Computed values

compound, symmetry, case, theory, remark, result, expt.
WTiO4, No. 31, at 8 GPa, MACE-MPA-0 (machine-learned potential), doubtful: it relaxed to a cell whose proportions differ from the given one's by over 8%, volume per atom 11.1 Å3/atom, -
ordered Hf0.5Zr0.5Se2, No. 12, under biaxial strain of +0.5% in the (100) plane, LDA, doubtful: the gap is so narrow that the bands may be crossed or inverted, theoretical band-gap energy 0.04 eV, -
NaLiHgTe2, P-4m2, -, MS2, -, theoretical band-gap energy 0.71 eV, -
CsCu2Br3, No. 63, -, r²SCAN, -, hole effective mass m_h* harmonically averaged over directions 2.057 m0, -
PbGeO2, No. 129, with the lattice vectors of SnGeO2, rev-vdW-DF2, -, average nearest-neighbor distance 2.188 Å; average distance from the Pb site to its 4 nearest neighbors 2.268 Å, -
LaPbAlNbO6, No. 216, -, GGA-PBE, -, density of states within about 0.2 eV of the Fermi energy 0.548 states/eV per atom, -
WS2, P63/mmc, -1.5% biaxial strain in the (0001) plane, GFN1-xTB (tight binding), -, elastic strain energy 5.930 meV atom⁻¹; half-trace of the in-plane stress tensor (compression negative) -3.805 GPa, -
hexagonal Laves phase NbFe2, -, -, LDA, doubtful, net spin moment 0.14 μ_B/atom, -
Th3Ge2, P4/mbm, -0.75% biaxial strain in the (001) plane, r²SCAN, -, volume per atom 26.4 Å3/atom, unstrained Th3Ge2 (P4/mbm): volume 26.51 Å³/atom (diffraction)
ordered Sc0.5Al0.5N, No. 123, -, GLLB-SC, -, theoretical direct band gap 2.331 eV, -
LiZnAuSn, No. 216, -, r2SCAN+D3(BJ), -, enthalpy of formation -0.24 eV atom⁻¹, -
TaMo3, No. 166, -, EAM (force field), -, volume per atom 16.1 Å3/atom, -
TaW3S7Se, P3m1, -1.5% biaxial strain in the (0001) plane, GFN1-xTB (tight binding), -, volume per atom 16.8 Å3/atom, -
TiZrO4, I41/a, -, GGA-PBEsol, -, enthalpy of formation -3.35 eV atom⁻¹, "TiZrO4 (alloy, Pbcn): formation enthalpy -2024 kJ/mol (298 K, oxide-melt solution calorimetry)"
ordered In0.5Al0.5Sb, No. 156, +5.4% [11-20]/[0001] shear strain, HSE06@PBE, -, theoretical direct band gap 0.984 eV, -
ordered Mg0.5Cd0.25Zn0.25Te, No. 156, -, GGA-PBEsol, -, "elastic modulus C13 26.99 GPa; elastic modulus C33 70.35 GPa; elastic modulus C44 10.92 GPa; ν (Hill average) 0.348; longitudinal wave velocity of the polycrystalline aggregate 3.497 km s⁻¹; speed of sound (shear waves, polycrystal) 1.688 km s⁻¹", -
ordered Sn0.5Si0.5C, No. 156, uniaxially strained by -1.5% along [1-100], GGA-PBEsol, -, hole effective mass m_h* harmonically averaged over directions 0.476 m0; elastic strain energy 2.767 meV atom⁻¹; uniaxial tensile stress (negative in compression) -4.527 GPa, -
MgHg2Se3, No. 71, -, PET-OMAD-S (machine-learned potential), -, volume per atom 22.1 Å3/atom, -
Cd2ZnS3, No. 156, -, MACE-MPA-0 (machine-learned potential), -, arithmetic mean of the Voigt and Reuss shear moduli 18.07 GPa; Young's modulus (Voigt–Reuss–Hill average) 48.78 GPa; elastic modulus C11 82.94 GPa; elastic modulus C12 39.51 GPa; elastic modulus C13 35.78 GPa; elastic modulus C33 101.0 GPa, -
CSi9, No. 8, "under uniaxial strain of -3.6% in the [001] direction, other dimensions fixed", Tersoff (force field), -, elastic strain energy 16.86 meV atom⁻¹; uniaxial tensile stress (negative in compression) -8.742 GPa, -
Zr2HfSiO8, No. 119, with the lattice vectors of Zr2TiSiO8, HSE, -, theoretical direct band gap 6.331 eV, -
Sc4C2Ge, No. 160, -, LDA, -, volume per atom 17.8 Å3/atom, -
Na4H3F, No. 221, uniaxially strained by -0.5% along [110], PET-OMat-S (machine-learned potential), -, elastic strain energy 0.055 meV atom⁻¹; uniaxial tensile stress (negative in compression) -0.264 GPa, -
GeSi4C5, I-4m2, on the lattice of PbSi4C5, AM05, -, theoretical direct band gap 1.546 eV, -